We ran r2SCAN on Sn₈Ni₉Hf₈ in F4̄3m and found that its net magnetic moment μ is 0.00 μB per atom.

We ran r2SCAN on Ru₃SiP in P3m1 and found that its density is 8.69 g cm⁻³, its E_coh is 5.81 eV per atom and its D(E_F) is 0.837 per eV per atom.

When Zr3AlC2 MAX phase in P63/mmc is calculated with PBE, the density is 5.61 g cm⁻³, the E_hull (compound itself excluded from the hull) is -9 meV per atom, the E_coh is 7.05 eV per atom and the D(E_F) is 0.29 per eV per atom. Experimentally, it has a density of 5.77 g/cm³ (theoretical density from lattice parameters).

When ⅓ CF3 + ⅓ H + ⅓ N on diamond (111) at −2.5% strain is calculated with our DFT code (LDA), the E_grafting is 0.568 eV per site, the ionization potential (IP) is 5.88 eV and the electron affinity (EA) is 1.74 eV.

When TlAlO2 in I-42d is calculated with HSE06, the volume is 15.3 Å3/atom. When TlAlO2 (R-3m) is measured, the volume is 14.90 Å³/atom (diffraction).

When Ru₄ScB₄ in I4₁/acd (compare: mixture) is calculated with LDA against the same mixture, the LDA decomposition energy (compound minus competing-phase mixture) is 72 meV per atom.

We ran PBEsol on NaTeF₅ in Cm and found that its volume is 16.0 Å3/atom. Experimentally, NaTeF5 (Pnma) has a volume of 15.44 Å³/atom (diffraction).

When Au₃ThN in P4/nmm is calculated with r2SCAN, the incompressibility is 118 GPa, the shear modulus is 29 GPa and the modulus of elasticity in tension is 79 GPa.

We ran PBE on K2SiH3Br in R3m and found that its volume is 24.4 Å3/atom.

When an AgNi₂Mg₃Ac₃(101̄0) slab in P6̄2m (no spin) is calculated with r2SCAN, the surface energy per unit area is 0.81 J/m2.

When CePa3 in Pm-3m is calculated with PBE, the density is 13.59 g cm⁻³, the E_coh is 6.27 eV per atom and the D(E_F) is 2.23 per eV per atom.

We ran r2SCAN+rVV10 on a BeBaPH(011̄2) slab in P3m1 and found that its surface energy per unit area is 0.90 J/m2.

When Br|Ge2Si4|H at +1% strain with 25×10¹² electrons per cm² is calculated with VASP (PBE, rigid bands), the Stark contribution to the band-gap shift is 196 meV and the CET is 1.55 nm.

When an Au₂Ac₃Si₂(001) slab in Imm2 is calculated with r2SCAN, the surface energy per unit area is 0.52 J/m2.

We ran VASP (PBEsol) on ZnTe, doped with 10^19.8 cm⁻³ Li and 10^17.5 cm⁻³ S, grown at 1000 °C with anion share 0.2 and found that its base-10 logarithm of the hole concentration per cm³ is 19.47, its common logarithm of the compensating charge per cubic centimetre is 19.04, its common logarithm of the solubility per cubic centimeter is 21.09 and its solute supersaturation Δμ is -0.234 eV.

When Al₂CCl₂ in R3̄m is calculated with optB86b-vdW, the calculated direct gap E_g^dir is 2.39 eV.

We ran r2SCAN on NiLaSb₂ in P4/nmm and found that its enthalpy of formation is -0.85 eV per atom.

We ran VASP (rev-vdW-DF2) on ATS-structured SiO₂ at a temperature of 380 K and a pressure of 1 bar (5% Cl2 in N2) and found that its selectivity is 27.8.

When SnGeS₂ in P2₁/m is calculated with vdW-DF3-opt2, the density is 4.68 g cm⁻³ and the E_hull (compound itself excluded from the hull) is 14 meV per atom.

We ran r2SCAN+rVV10 on Zn₂Be₄Ca₃As₆ in C2/m and found that its volume is 18.5 Å3/atom.

We ran HSE06 on cubic HgCsCl₃ in Pm3̄m and found that its calculated band gap is 0.50 eV.

When W–18Mo–2Re strained −0.5% glide, +1% normal is calculated with PBE in a virtual crystal (remark: counted from the easy core), the energy of the hard dislocation core is 120 meV per b.

When Ga₂Ru₂LaCa in P4mm is calculated with r2SCAN, the volume is 22.1 Å3/atom.

When Rb2Cu9S6 in P2 is calculated with r2SCAN, the net magnetic moment μ is 0.00 μB per atom.

When PtSc₂ in P6̄2m is calculated with r2SCAN, the net magnetic moment μ is 0.00 μB per atom.

When a TlICl(110) slab in I4/mmm is calculated with band alignment in G0W0 (on r2SCAN's bands), the E_vac − E_VBM (G0W0, lowest-energy surface) is 7.29 eV and the G0W0 electron affinity is 3.98 eV.

We ran a learned potential, on slabs that it relaxed and DFT didn't on Y₃BPI in P3m1 and found that its area-weighted surface energy of the Wulff shape (MLIP-relaxed slabs, no DFT relaxation) is 0.69 J/m2, its area fraction of the dominant facet family in the Wulff shape (MLIP-relaxed slabs, no DFT relaxation) is 48 %, its flatness of the Wulff construction from slabs optimized with a machine-learned interatomic potential and not with DFT is 2.06, its elongation of the equilibrium crystal shape from slabs relaxed with a machine-learned potential rather than DFT is 1 and its sphericity of the equilibrium crystal shape from slabs relaxed with a machine-learning potential rather than DFT is 0.82.

When the junction formed from 10 nm of Si containing 4×10²⁰ As atoms/cm³ over 1×10¹⁸ B atoms/cm³ by a drive-in of 0.002 s at 1250 °C with the interstitial density multiplied by 4 is calculated with our DFT code (PBEsol), the sheet resistance R_s is 524 Ω/sq and the active dopant concentration at the surface is 26.3 10¹⁹ cm⁻³.

When Al₂₀Mg₂Sc in Cmmm is calculated with r2SCAN, the density is 2.75 g cm⁻³, the E_hull (compound itself excluded from the hull) is 40 meV per atom, the E_coh is 3.49 eV per atom and the D(E_F) is 0.39 per eV per atom.

When Al₈Ga₂₇In₁N₃₆:(Be–P) is calculated with HSE06 level and multiphonon plus radiative capture, with detailed balance, the temperature of the DLTS peak maximum is 583 K.

When VAlO₄ in R3̄ is calculated with HSE06, the calculated direct gap E_g^dir is 4.56 eV.

When Cd₃(OH)₆·2H₂O in C2/m is calculated with r2SCAN+rVV10, the volume is 8.9 Å3/atom.